| crystal | symmetry | case | functional | remark | result | experimental value |
|---|---|---|---|---|---|---|
| SrRuIr2Ga4 | R-3m, #166 | - | r2SCAN meta-GGA | - | mean density of states in a window of roughly ±0.4 eV centred on E_F 0.366 states/eV per atom | - |
| Sc3ZnAl3Ge2 | P31m, #157 | - | SCAN+rVV10 | - | mean density of states in a window of roughly ±0.4 eV centred on E_F 0.442 states/eV per atom | - |
| Ti6IrPd | Pm-3, #200 | - | DFT (PBEsol) | - | mean density of states in a window of roughly ±0.4 eV centred on E_F 1.334 states/eV per atom | - |
| Co2Pd3Ni3 | Cm, #8 | Cu_Pd (next to 4 Co, 5 Ni and 3 Pd), 1 in 9 | HISS | doubtful: the cells may be in different spin or electronic states, so their differences needn't come from the stated change | mean density of states in a window of roughly ±0.4 eV centred on E_F 0.251 states/eV per atom; spin polarization P close to the Fermi level -15.21 %; net spin magnetic moment per cell 21.14 Bohr magnetons; largest atomic spin magnetic moment 2.061 Bohr magnetons | - |
| Sr3Zr2RuO9 | P4/mmm | Ca substituting for Sr (site 1 of 2), 1 in 6 | DFT (PBEsol) | - | mean density of states in a window of roughly ±0.4 eV centred on E_F 0.224 states/eV per atom; spin polarization P close to the Fermi level -10.08 %; net spin magnetic moment per cell 3.736 Bohr magnetons; largest atomic spin magnetic moment 1.092 Bohr magnetons | - |
| PdAl | P2_13, #198 | W_Pd, 1 in 16 | DFT (PBEsol) | - | mean density of states in a window of roughly ±0.4 eV centred on E_F 0.345 states/eV per atom | - |
| Cu3AsS4 | P-43m, #215 | Se_As, 1 in 4 | DFT (PBEsol) | - | mean density of states in a window of roughly ±0.4 eV centred on E_F 0.420 states/eV per atom | - |
| W4Mo2C3 | Cm, #8 | - | r²SCAN+SOC | - | mean density of states in a window of roughly ±0.4 eV centred on E_F 0.551 states/eV per atom | - |
| Nb2GaC MAX phase | P6_3/mmc, #194 | Fe_Ga, 25% Fe | HSEsol | - | mean density of states in a window of roughly ±0.4 eV centred on E_F 0.328 states/eV per atom; spin polarization P close to the Fermi level 0.63 %; net spin magnetic moment per cell 2.065 Bohr magnetons; largest atomic spin magnetic moment 3.028 Bohr magnetons | - |
| rutile MnO2 | - | Cr_Mn, 1 in 8 | rMS-RPBEl | - | mean density of states in a window of roughly ±0.4 eV centred on E_F 0.100 states/eV per atom; spin polarization P close to the Fermi level -60.16 %; net spin magnetic moment per cell 1 Bohr magnetons; largest atomic spin magnetic moment 2.629 Bohr magnetons | - |
| rock-salt NbC | Fm-3m, #225 | Ru_Nb, 1 in 16 | TM | - | mean density of states in a window of roughly ±0.4 eV centred on E_F 0.416 states/eV per atom | - |
| ordered Zr0.875Ti0.125N | P4/mmm, #123 | - | OFR2 | - | mean density of states in a window of roughly ±0.4 eV centred on E_F 0.348 states/eV per atom | - |
| Sc2Mn2CoAl | C2/m, #12 | - | AM05 | - | mean density of states in a window of roughly ±0.4 eV centred on E_F 1.020 states/eV per atom; spin polarization P close to the Fermi level 0.68 %; largest atomic spin magnetic moment 0.680 Bohr magnetons | - |
| fcc Fe | Fm-3m | Pt substituting for Fe, 1 in 27 | r²SCAN+rVV10 | - | mean density of states in a window of roughly ±0.4 eV centred on E_F 0.862 states/eV per atom; spin polarization P close to the Fermi level -66.61 %; net spin magnetic moment per cell 74.33 Bohr magnetons; largest atomic spin magnetic moment 2.951 Bohr magnetons | - |
| Sc3AuIn2 | P4/mmm, #123 | Sn_In, 1 in 8 | HSE03 | - | mean density of states in a window of roughly ±0.4 eV centred on E_F 0.658 states/eV per atom | - |
| HfIrCoAl | F-43m, #216 | V_Ir^{0}, 32-atom cell | DFT (PBEsol) | - | mean density of states in a window of roughly ±0.4 eV centred on E_F 0.429 states/eV per atom; spin polarization P close to the Fermi level 28.22 %; net spin magnetic moment per cell 4.919 Bohr magnetons; largest atomic spin magnetic moment 0.883 Bohr magnetons | - |
| Pd3In7 | Im-3m, #229 | Bi_Pd, 1 in 12 | vdW-DF2 | - | mean density of states in a window of roughly ±0.4 eV centred on E_F 0.409 states/eV per atom | - |
| ordered Sn0.6Si0.2Ge0.2 | Imm2, #44 | - | AM05 | - | mean density of states in a window of roughly ±0.4 eV centred on E_F 0.102 states/eV per atom | - |
| V3Co | Pm-3n, #223 | Au_Co, 1 in 8 | vdW-DF3-opt2 | - | mean density of states in a window of roughly ±0.4 eV centred on E_F 1.167 states/eV per atom | - |
| Ti2CuAl3 | P6_3/mmc, #194 | - | DFT (PBEsol) | - | mean density of states in a window of roughly ±0.4 eV centred on E_F 0.817 states/eV per atom; spin polarization P close to the Fermi level -4.91 %; largest atomic spin magnetic moment 0.209 Bohr magnetons | - |
| ScFeCo2Sb2 | Pmn2_1, #31 | - | DFT (PBEsol) | - | mean density of states in a window of roughly ±0.4 eV centred on E_F 0.506 states/eV per atom; spin polarization P close to the Fermi level 40.04 %; largest atomic spin magnetic moment 2.696 Bohr magnetons | - |
| V4Ga2BC | Pm, #6 | - | DFT (PBEsol) | - | mean density of states in a window of roughly ±0.4 eV centred on E_F 0.510 states/eV per atom; ΔH_mix relative to V2GaC (R3m) and V2GaB (R3m) -9.143 meV atom⁻¹ | - |
| Mo8P5 | Pm, #6 | - | r²SCAN+SOC | - | mean density of states in a window of roughly ±0.4 eV centred on E_F 0.528 states/eV per atom | - |
| Y3Sc2Sb3 | P6_3/mcm, #193 | La_Y, 8.33% La | DFT-LDA | - | mean density of states in a window of roughly ±0.4 eV centred on E_F 0.871 states/eV per atom | - |
| LuMn6Sn6 | P6/mmm, #191 | - | r²SCAN+rVV10 | - | mean density of states in a window of roughly ±0.4 eV centred on E_F 0.654 states/eV per atom; spin polarization P close to the Fermi level -43.33 %; largest atomic spin magnetic moment 3.767 Bohr magnetons | ordered moment 2.14 μB (for Mn, 2 K, neutron diffraction) |
| PdNiIn4 | Fmmm | neutral Pd vacancy, 24-atom cell | r2SCAN meta-GGA | - | mean density of states in a window of roughly ±0.4 eV centred on E_F 0.423 states/eV per atom | - |
| PtPd12Bi3 | P4/mmm, #123 | Pt_Bi^{0} (site 2 of 2), 32-atom cell | MS-B86bl | - | mean density of states in a window of roughly ±0.4 eV centred on E_F 0.961 states/eV per atom | - |
| Rh3CoAl4 | P4/mmm, #123 | Pb_Al (8-fold site), 1 in 16 | optB86b-vdW | - | mean density of states in a window of roughly ±0.4 eV centred on E_F 0.405 states/eV per atom; spin polarization P close to the Fermi level 6.16 %; largest atomic spin magnetic moment 0.398 Bohr magnetons | - |
| Ti4N | Pm-3m, #221 | F_N, 25% F | DFT (PBEsol) | - | mean density of states in a window of roughly ±0.4 eV centred on E_F 0.920 states/eV per atom | - |
| NiAs-type CoSb | - | Bi_Sb, 1 in 16 | DFT-LDA | - | mean density of states in a window of roughly ±0.4 eV centred on E_F 0.751 states/eV per atom | - |
| TaSnSe2 | P6_3/mmc, #194 | Hf_Ta, 1 in 8 | DFT-LDA | - | mean density of states in a window of roughly ±0.4 eV centred on E_F 0.448 states/eV per atom | - |
| InGa5N5Sb | P3m1 | - | r²SCAN+SOC | - | mean density of states in a window of roughly ±0.4 eV centred on E_F 0.095 states/eV per atom | - |